{"formula": "zinc blende beryllium sulfide", "xc": "GW (G₀W₀@PBE)", "theoretical smallest direct gap [eV]": 7.242}
{"formula": "RbS3Cl", "sg": "R3m, #160", "xc": "HSE06@PBE", "theoretical smallest direct gap [eV]": 2.914}
{"formula": "B3 zinc oxide", "case": "uniaxial [110] strain of -2.4%", "expt.": "unstrained ZnO (zinc blende, F-43m): band gap 3.27 eV", "xc": "r²SCAN", "theoretical smallest direct gap [eV]": 1.099}
{"formula": "ordered In0.5Al0.5N", "sg": "P3m1, #156", "expt.": "In0.5Al0.5N (alloy, wurtzite, P63mc): optical gap 2.56 eV (film, sputtered on sapphire, degenerate n-type 10^20-10^21 cm-3, Burstein-Moss shifted)", "xc": "revTPSS", "theoretical smallest direct gap [eV]": 0.439}
{"formula": "GaBAs2", "sg": "R3m, #160", "case": "(0001) plane strained biaxially by -2.25%, remaining dimensions unchanged", "xc": "LDA", "remark": "doubtful: the gap is so narrow that the bands may be crossed or inverted", "theoretical smallest direct gap [eV]": 0.538}
{"formula": "GaAlN2", "sg": "P3m1", "case": "on the lattice of InAlN2", "xc": "PBE", "theoretical smallest direct gap [eV]": 1.702}
{"formula": "GaBNP", "sg": "P3m1, #156", "case": "(0001)-plane biaxial strain: +3.6%", "xc": "GW (G₀W₀@PBE)", "theoretical smallest direct gap [eV]": 1.266}
{"formula": "GaAl2P2Sb", "sg": "P3m1, #156", "case": "uniaxial [0001] strain of +2%", "xc": "MS2", "theoretical smallest direct gap [eV]": 1.029}
{"formula": "calcium tin fluoride CaSnF6", "sg": "Fm-3m, #225", "xc": "HSE06@PBE", "theoretical smallest direct gap [eV]": 8.045}
{"formula": "zinc blende indium phosphide", "sg": "F-43m, #216", "case": "(111)-plane biaxial strain: +2%", "expt.": "unstrained InP (cubic (-43m), F-43m): band gap 1.35 eV", "xc": "LDA", "theoretical smallest direct gap [eV]": 0.239}
{"formula": "rock salt lithium iodide", "case": "+2% [001] uniaxial strain, lateral dimensions fixed", "expt.": "unstrained LiI (rock salt, Fm-3m): band gap 6.1 eV (mostly low-temperature values)", "xc": "PBE+SOC", "theoretical smallest direct gap [eV]": 3.797}
{"formula": "6H-silicon carbide", "sg": "P63mc, #186", "case": "uniaxial [0001] strain of -1.5%", "expt.": "unstrained SiC (cubic, F-43m): smallest direct gap 6.0 eV (300 K)", "xc": "PBEsol", "theoretical smallest direct gap [eV]": 3.039}
{"formula": "lithium calcium germanate", "sg": "I-42m, #121", "case": "(001)-plane biaxial strain: +4.5%", "xc": "HSEsol", "theoretical smallest direct gap [eV]": 5.809}
{"formula": "rock salt barium selenide", "sg": "Fm-3m, #225", "case": "-3% [111] uniaxial strain, lateral dimensions fixed", "expt.": "unstrained BaSe (NaCl type, Fm-3m): smallest direct gap 3.66 eV (single crystal, 2 K, direct gap at X point)", "xc": "PBE0", "theoretical smallest direct gap [eV]": 3.671}
{"formula": "perovskite cesium calcium fluoride", "xc": "r²SCAN", "theoretical smallest direct gap [eV]": 8.041}
{"formula": "NaCl-type cesium fluoride", "xc": "PBE", "theoretical smallest direct gap [eV]": 5.573}
{"formula": "LiBGeO4", "sg": "I-4, #82", "xc": "GW (G₀W₀@PBE)", "theoretical smallest direct gap [eV]": 7.791}
{"formula": "Al2BP3", "sg": "P3m1, #156", "case": "(0001)-plane biaxial strain: -2.4%", "xc": "GW (G₀W₀@PBE)", "theoretical smallest direct gap [eV]": 2.302}
{"formula": "w-BN", "sg": "P63mc", "expt.": "BN (hexagonal (h-BN), P63/mmc): smallest direct gap 6.4 eV (film, 300 K, photocurrent spectroscopy)", "xc": "r2SCAN+rVV10", "theoretical smallest direct gap [eV]": 8.945}
{"formula": "ordered Cd0.5Hg0.5Te", "sg": "P3m1, #156", "xc": "HSE06", "theoretical smallest direct gap [eV]": 0.515}
{"formula": "rock salt calcium sulfide", "sg": "Fm-3m, #225", "expt.": "smallest direct gap 5.34 eV (NaCl structure, 2 K, at X)", "xc": "PBE", "theoretical smallest direct gap [eV]": 3.180}
{"formula": "BGaP2", "sg": "P-4m2, #115", "xc": "PBE", "theoretical smallest direct gap [eV]": 0.746}
{"formula": "fluorite CdF2", "sg": "Fm-3m", "case": "at 10 GPa", "expt.": "CdF2 (Fm-3m) at ambient pressure: smallest direct gap 8.7 eV", "xc": "GW (G₀W₀@PBE)", "theoretical smallest direct gap [eV]": 6.633}
{"formula": "yttrium thiophosphate", "sg": "I-4, #82", "case": "same cell size and shape as InPS4", "xc": "PBEsol", "theoretical smallest direct gap [eV]": 2.358}